r2SCAN predicts that a (10-11)-oriented surface of In₂Te₃ (indium sesquitelluride) [R-3c] (6.1 Å thick film) has a surface energy σ of 0.10 J m-2.

HSE06 predicts that BaUO₄ (barium monouranate) [Pbcm] has a cell length a of 5.756 Å, a lattice constant b of 8.154 Å and a c lattice constant of 8.239 Å. In experiments on it, a = 5.76, b = 8.14, c = 8.23 Å (on the paper's own axes).

PBEsol predicts that Al₆Ga₃Zn₂ [R-3m] has a N(E) within ~0.4 eV of E_F of 0.340 states/eV per atom.

v2-sregTM gives a thin (10-10)-oriented layer of La₂Mg₆Ge₃ (slab thickness of about 7 Å, indexed in the ordered cell, Ge atoms nearest the surface replaced with Si) a WF of 3.79 eV.

MACE-MPA-0 (machine-learned potential) gives V_Mg× (site 1 of 3) in CuAg₄Mg₅ [P4/mmm] (40-atom supercell, referenced to the pure elements) a defect formation energy of 1.35 eV.

optB86b-vdW gives the (10-10) surface of Sc3RhAl3Sn2 [P-62m] (18.0 Å film) a N(E) within ~0.2 eV of E_F of 0.433 states/eV per atom.

r2SCAN predicts that V_As× (next to 4 Sc and 2 Ti) in TiSc₄As₅ [I4/m] (40 atoms/cell) has a N(E) within ~0.4 eV of E_F of 0.371 states/eV per atom.

HSE06+D3(BJ) predicts that a GaInSSe(100) slab [Pmn2₁] (3.9 Å thick film) has a computed min. direct gap of 1.955 eV.

r2SCAN gives a Ni₄GdAs₂(100) slab [P4₂/mnm] (14.4 Å thick film) a WF of 4.67 eV.

GAM gives As substituting for C in Y2CS [P63/mmc] (1 in 8) a computed ε(lowest unoccupied) − ε(highest occupied) of 0.000 eV.

PBEsol gives Sn_Al (site 1 of 3) in Al₃ZnCu₄ [Pmma] (site fraction 1/12) (remark: doubtful) a substitution energy E_sub of 1.27 eV.

PBEsol gives La_Sr in FeSrB [P4/nmm] (site fraction 1/8) a cell length a of 3.672 Å, a c lattice constant of 8.644 Å, a doped-site bond distance d_avg, averaged over the 9 nearest neighbours of 2.934 Å and a change in cell volume per atom of -1.198 %.

PBEsol predicts that a neutral Ti-on-Ga antisite in Ti2Ni2Ga [P4/mbm] (30-atom cell) has a N(E) within ~0.4 eV of E_F of 0.795 states/eV per atom.

r2SCAN predicts that Ga₃Cu₃Se₂Te₄ [C2] has a cell length a of 35.56 Å, a lattice constant b of 5.906 Å, a c lattice constant of 5.890 Å and a conventional unit cell angle β of 99.28 °.

rMS-RPBEl predicts that AuMg₇C₁₂ [P1] (middle impurity pair) (remark: doubtful: it includes the strain energy of another functional's geometry) has a pair association energy (negative favors association) of -0.641 eV.

r2SCAN gives a HgCd₂Te₃(010) slab [Cmc2₁] (11.9 Å thick film) a VBM depth below vacuum of 5.38 eV.

r2SCAN+rVV10 predicts that In substituting for V in VMoO5 [P4/n] (1 in 4) (remark: doubtful) has a c lattice constant of 3.901 Å and a change in cell volume per atom of -0.086 %.

HSEsol predicts that As_Fe (next to 4 Fe and 4 Si) in gupeiite (triiron silicide) (site fraction 1/24) has a N(E) within ~0.4 eV of E_F of 0.280 states/eV per atom, a spin polarization ratio near the Fermi energy of -22.08 %, a net μ_spin per cell of 58.46 μ_B and a highest spin magnetic moment among all atomic sites of 3.026 μ_B.

SOGGA predicts that a Fe₂CrV(110) slab [F-43m] (6.0 Å thick film) (remark: doubtful: it includes the strain energy of another functional's geometry) has a surface energy σ of 3.21 J m-2.

r2SCAN gives Ni substituting for Ir in CaMnIrGe2 [I-4m2] (11.1% Ni) a N(E) within ~0.4 eV of E_F of 0.388 states/eV per atom, a spin polarization ratio near the Fermi energy of 13.69 %, a net μ_spin per cell of 27.23 μ_B and a highest spin magnetic moment among all atomic sites of 3.460 μ_B.

r2SCAN gives Sc₃YTe₈ [C2] a N(E) within ~0.4 eV of E_F of 0.341 states/eV per atom and a formation energy referenced to the Immm phases of ScTe₂ and YTe₂ of 8.156 meV atom⁻¹.

r2SCAN+rVV10 predicts that an atomically thin sheet of PdCr₂Te₆ (remark: doubtful: the moment doesn't fit the electron count, so bands are partly filled on this k-mesh) has a highest spin magnetic moment among all atomic sites of 3.080 μ_B.

r2SCAN gives a HgCaI₂(11-20) slab [R-3m] (15.4 Å thick film) an E_vac − E_CBM of 2.33 eV.

HISS predicts that Se substituting for S in RbAuHgS2 [P-1] (1 in 12) has a computed widest band gap in the vicinity of the Fermi level of 2.804 eV and a computed ε(lowest unoccupied) − ε(highest occupied) of 2.804 eV.